First-principles data

Calculations on ordered TiTa0.5Nb0.5Co4 (P3m1) with PET-OMat-S (machine-learned potential) yield an enthalpy of formation of -0.25 eV per atom.

With PET-OMAD-S (machine-learned potential), we obtain for In3AlN4 (Pm) an atomic volume of 14.1 Å^3/atom.

Calculations on TiGeSi (Fdd2) (under 1.5 GPa) with DFT (PBE) yield a length of lattice vector a of 4.916 Å, a unit cell dimension b of 8.672 Å, a c-axis lattice parameter of 8.427 Å, a density ρ of 5.494 g/cm3, an avg. NN distance rNN of 2.585 Å and a shortest Ti nearest-neighbour distance of 2.586 Å.

Calculations on rutile CoF2 with DFT (PBEsol) yield a length of lattice vector a of 4.608 Å, a c-axis lattice parameter of 3.187 Å, a density ρ of 4.757 g/cm3, an avg. NN distance rNN of 1.977 Å, a shortest Co nearest-neighbour distance of 1.977 Å and a maximum first-shell bond length around cobalt of 2.045 Å. As measured, CoF2 (P42/mnm) has a = 4.71, c = 3.169 Å (tetragonal) and a density of 4.46 g/cm³ (298 K).

Calculations on ordered Sn0.5Ge0.5 (I-4m2) with MACE-MPA-0 (machine-learned potential) yield an atomic volume of 23.7 Å^3/atom.

Calculations on rock-salt SiC (Fm-3m) with revPBE yield a density of states within about 0.2 eV of the Fermi energy of 0.140 states/eV per atom.

With DFT (PBEsol), we obtain for B1 ZrN an enthalpy of formation of -1.97 eV per atom. Experiment gives it a formation enthalpy of -365.5 kJ/mol, or -1.894 eV/atom (B1).

With rev-vdW-DF2, we obtain for Ge2As2Te5 (P-3m1) (under uniaxial strain of -0.75% in the [11-20] direction) a length of lattice vector a of 4.146 Å, a c-axis lattice parameter of 16.73 Å, a density ρ of 6.247 g/cm3, an avg. NN distance rNN of 2.910 Å, a shortest As nearest-neighbour distance of 2.851 Å and a maximum first-shell bond length around arsenic of 3.027 Å. Experiment gives unstrained Ge2As2Te5 (trigonal, P-3m1) a = 4.084, c = 17.01 Å and a density of 6.3 g/cm³ (X-ray density).

With GW (G0W0@PBE), we obtain for HInO2 (Pmn2_1) a theoretical VBM–CBM gap of 3.02 eV. Experiment gives it an optical gap of 3.7 eV (at an unstated temperature, by diffuse reflectance, on a powder).

With MS2, we obtain for zinc-blende Si0.5Ge0.5 an electron effective mass of 0.27 mₑ.

With DFT (PBE), we obtain for ordered Na0.5Li0.5Ta0.5Nb0.5O3 (C2) (ε_biax = +1% in the (100) plane) a length of lattice vector a of 5.157 Å, a unit cell dimension b of 9.841 Å, a c-axis lattice parameter of 5.427 Å, a density ρ of 4.888 g/cm3, an avg. NN distance rNN of 2.006 Å and a shortest Na nearest-neighbour distance of 2.345 Å.

With r²SCAN+D3(BJ), we obtain for WSeTe (P63mc) a theoretical smallest valence-to-conduction band gap at the same k-point of 1.400 eV.

With SevenNet-l3i5 (machine-learned potential), we obtain for PtPd3Si4 (P4mm) an atomic volume of 14.6 Å^3/atom.

Calculations on ordered Cd0.5Zn0.5S0.5Se0.5 (R3m) with HSE06 hybrid DFT yield a theoretical VBM–CBM gap of 1.72 eV. In experiments on Cd0.5Zn0.5S0.5Se0.5 (wurtzite, P63mc), the band gap is 2.43 eV (film, 300 K, optical transmission).

Calculations on ordered K0.5Li0.5TaO3 (R3) with SevenNet-l3i5 (machine-learned potential) yield an enthalpy of formation of -2.64 eV per atom.

Calculations on ordered PbS0.5Se0.5 (C2/c) with DFT-LDA (remark: doubtful: the gap is so narrow that the bands may be inverted) yield an electron effective mass of 0.11 mₑ.

Calculations on CeTi2Si2Sb (P4mm) with DFT (PBEsol) yield a density of states within about 0.2 eV of the Fermi energy of 1.810 states/eV per atom, a spin polarization ratio near the Fermi energy of 35.76 % and a largest local spin magnetic moment μ_spin of 0.576 μB.

Calculations on WPtSe4 (P2/m) (under 1.5 GPa) with optB88-vdW yield an atomic volume of 21.9 Å^3/atom.

With DFT (PBEsol), we obtain for B1 ZnO (under uniaxial strain of +1% in the [110] direction) an atomic volume of 9.8 Å^3/atom. As measured, unstrained ZnO (P63mc) has a volume of 11.90 Å³/atom (293 K, diffraction).

Calculations on HfSnO4 (Cmmm) with PET-OMat-S (machine-learned potential) yield a wavenumber of the lowest-lying optical phonon at the Brillouin zone centre (negative if imaginary) of 65.30 cm^-1.

With DFT (PBEsol), we obtain for PbZrO3 (P4mm) (remark: doubtful) a density ρ of 8.029 g/cm3. In the lab, PbZrO3 (Pbam) shows a density of 8.3 g/cm³.

Calculations on MnFeCo3Ni3 (R-3m) with MEAM (force field) yield a bulk modulus of 203 GPa.

With r²SCAN+D3(BJ), we obtain for Sb2GaP2As (P3m1) a density of states within about 0.2 eV of the Fermi energy of 0.185 states/eV per atom.

With DFT (PBE), we obtain for Sc2RuBiO6 (R3) ((0001)-plane biaxial strain: +1.5%, cell clamped out of plane) a net magnetic moment μ of 0.10 μB per atom.

Calculations on a sheet of MnBiSbTe4 with DFT (PBE) yield a length of lattice vector a of 4.304 Å, an avg. NN distance rNN of 2.979 Å and a distance between the outermost atomic planes of 10.79 Å.

With DFT (PBE), we obtain for dhcp Al (P63/mmc) (started as P63/mmc) a density of states within about 0.2 eV of the Fermi energy of 0.404 states/eV per atom, a mean magnitude of the group velocity on the Fermi surface of 13.04 10⁵ m/s, a VRH shear modulus G of 31.19 GPa, a polycrystalline Young's modulus (Hill) of 82.43 GPa, a single-crystal elastic constant C11 of 126.5 GPa and a single-crystal elastic constant C12 of 55.14 GPa. In experiments on Al (Fm-3m), the Young's modulus is 69 GPa (bulk). In experiments on Al (fcc, Fm-3m), the shear modulus is 25 GPa (298 K).

Calculations on KAlTe2 (I4/mcm) ((001)-plane biaxial strain: +2%, cell clamped out of plane) with GLLB-SC yield a theoretical smallest valence-to-conduction band gap at the same k-point of 3.355 eV.

With DFT (PBE), we obtain for V5Ni3Ga18 (Cm) a length of lattice vector a of 12.64 Å, a unit cell dimension b of 4.065 Å, a c-axis lattice parameter of 16.67 Å and a lattice angle β of the conventional cell of 105.1 degrees.

With Tersoff (force field), we obtain for BC8 C (ε_biax = +2.4% in the (110) plane) an atomic volume of 5.7 Å^3/atom. In experiments on unstrained C (Fd-3m), the volume is 5.67 Å³/atom (313 K, diffraction).

Calculations on Ta5Nb (P2/m) (uniaxial strain ∥ [001]: +2.4%, transverse dimensions constant) with revPBE yield an electronic density of states at the Fermi level N(EF) of 1.282 states/eV per atom.

With PET-OMat-S (machine-learned potential), we obtain for CSi5 (P3m1) an atomic volume of 16.8 Å^3/atom.

With DFT (PBEsol), we obtain for SiSbAsO7 (P6_3) a theoretical smallest valence-to-conduction band gap at the same k-point of 2.134 eV.